majindeite (Mg2Mo3O8)
functional: r²SCAN+U
formation energy: -2.29 eV/atom

(100) D8m Mo5Si3 surface
functional: DFT (r2SCAN)
work function: 4.07 eV

Na4Ag3Al10Si4 (space group Cmmm)
functional: DFT (r2SCAN)
volume: 19.0 Å³/atom

Sr2LaAlGe2O9 (space group C2/c)
functional: DFT (r2SCAN)
magnetic moment: 0.00 μB/atom

(001) Ge5P6Se5 surface (space group Pm)
functional: r²SCAN+rVV10
surface energy: 0.21 J/m2

CsRb2Ta3O6(BO3)2 (space group Amm2)
functional: hybrid DFT (HSE06)
calculated band gap: 4.10 eV

ZnBeO2 (space group I-42d), temperature: 300
functional: DFT (r2SCAN)
lattice thermal conductivity in its best direction at 300 K by the Boltzmann equation in r2SCAN: 28.23 W/(m K)
mean lattice thermal conductivity with one isotope of each element at 300 K by the Boltzmann equation in r2SCAN: 28.19 W/(m K)
share of the heat-carrying phonons' scattering that is by four-phonon collisions at 300 K by the Boltzmann equation in r2SCAN: 4.3 %
free path beyond which half of the heat is carried at 300 K by the Boltzmann equation in r2SCAN: 154.5 nm
lattice thermal conductivity along a at 300 K by the Boltzmann equation in r2SCAN: 28.23 W/(m K)
lattice thermal conductivity along b at 300 K by the Boltzmann equation in r2SCAN: 28.23 W/(m K)

ZrNbBeB3 (space group P3m1)
functional: DFT (r2SCAN)
calculated band gap: 0.00 eV

Sc2Zr8Ir9AuSb10 (space group Cm)
functional: DFT (r2SCAN)
electronic permittivity by r2SCAN: 14.98

Rb7BaHfNb7O24 (space group R3m)
functional: DFT (r2SCAN)
magnetic moment: 0.00 μB/atom

La8BiP6S (space group Fm-3m)
functional: DFT (r2SCAN)
density: 5.57 g/cm³
energy above competing phases: 53 meV/atom
cohesive energy: 5.38 eV/atom
states at Fermi level: 0.18 per eV per atom

BiScO3 (space group Pnma)
functional: DFT (r2SCAN)
volume: 13.1 Å³/atom
measured: BiScO3 (C2): volume 13.73 Å³/atom (diffraction)

CaAs2O6 (space group P-31m)
functional: first-order quasi-harmonic phonons in HSE06 (with r²SCAN's k-mesh correction)
volume at 300 K with vibrations by HSE06: 11.59 Å³ per atom
share of the positive part of the expansion at 300 K that modes with a negative Grüneisen parameter cancel, by HSE06: 2 %

Cu2BeGeS4 (space group I-4)
functional: hybrid DFT (HSE06)
calculated least direct gap: 2.33 eV
calculated band gap with spin-orbit coupling: 2.19 eV

Sn2GeO6 (space group P42/mnm)
functional: DFT (r2SCAN)
density: 6.74 g/cm³
energy above competing phases: 28 meV/atom
cohesive energy: 4.87 eV/atom

ThAsS (space group P4/nmm)
functional: r²SCAN+rVV10
magnetic moment: 0.00 μB/atom